r²SCAN+U predicts that the copper manganese molybdenum oxide Cu2Mn2Mo3O12 (P212121, orthorhombic) has an energy of formation of -1.77 eV/atom. r²SCAN+rVV10 gives the barium neodymium nitride Ba2NdN2 (R-3m, rhombohedral) (remark: 4f moments left out) a net moment of 0.00 μB/atom. hybrid DFT (HSE06) predicts that NaLi3Mo6Se6S2 (R3, rhombohedral) has a computed least direct gap of 2.14 eV. DFT (r2SCAN) gives HfW4C5 (P63/mmc) a net moment of 0.00 μB/atom. DFT (r2SCAN) gives Al2Se3 (aluminium selenide) (Cc, monoclinic) a bulk modulus of 35 GPa. DFT (r2SCAN) gives SmTiO2N (P21, monoclinic) a bulk modulus of 199 GPa. hybrid DFT (HSE06) gives AgInGeS4 (Pna21, orthorhombic) a computed band gap of 2.33 eV. DFT (r2SCAN) gives a (100)-oriented surface of aluminum titanium tantalum oxide AlTiTaO6 (P42nm, tetragonal) a surface energy of 1.22 J/m2. DFT (r2SCAN) predicts that the nickel ruthenium copper hydride NiRu4Cu3H2 (P3m1, trigonal) has an energy of formation of 0.10 eV/atom. r²SCAN+rVV10 predicts that Ca2As2O7 (calcium pyroarsenate) (C2, monoclinic) has a computed band gap of 4.43 eV. r²SCAN+rVV10 predicts that RaPb2TeSe2 (P-3m1, trigonal) has a computed least direct gap of 1.53 eV. DFT (r2SCAN) gives CuAu3 (Pm-3m) a volume of 16.1 Å³/atom. Experimentally, CuAu3 (Pm-3m) has a volume of 15.76 Å³/atom (diffraction). hybrid DFT (HSE06) predicts that K2GeSi10 (Ama2, orthorhombic) has a computed band gap of 0.06 eV. HSEsol gives KGd3O2NI3 (Fmmm, orthorhombic) an energy of formation of -2.38 eV/atom. DFT (r2SCAN) gives Hf2MoAl3 intermetallic (P63/mmc, hexagonal) a shear modulus of 91 GPa and a Young's modulus of 224 GPa. hybrid DFT (HSE06) gives ScSnS2Br (Pnma, orthorhombic) a computed least direct gap of 2.41 eV and a computed band gap with spin-orbit coupling of 2.38 eV. DFT (r2SCAN) gives the tungsten technetium silicide WTc2Si (P4/mmm, tetragonal) a density of 12.13 g/cm³, an energy above competing phases of 32 meV/atom, a cohesive energy of 6.58 eV/atom and a states at Fermi level of 0.46 per eV per atom. DFT (r2SCAN) gives a (111)-oriented surface of Ni2Rh3Pt3 intermetallic (Im-3m, cubic) a work function of 5.14 eV. DFT (r2SCAN) predicts that Ca10(O2)(PO4)6 (01-11) (P-3, trigonal) has a surface energy of 1.02 J/m2. DFT (r2SCAN) gives InGeSiAs (I212121, orthorhombic) a density of 4.91 g/cm³, an energy above competing phases of 103 meV/atom and a cohesive energy of 3.54 eV/atom. r²SCAN+rVV10 predicts that Zr2C (dizirconium carbide) (R-3m, rhombohedral) (spin polarisation off) has a volume of 17.2 Å³/atom. DFT (r2SCAN) gives Ba2CuH4Cl (Ama2, orthorhombic) a volume of 19.3 Å³/atom. DFT (r2SCAN) predicts that BeZnGe2As4 (Pc, monoclinic) has a net moment of 0.00 μB/atom. DFT (r2SCAN) gives the (021) surface of Zr3WC4 (Cmmm) a work function of 3.30 eV.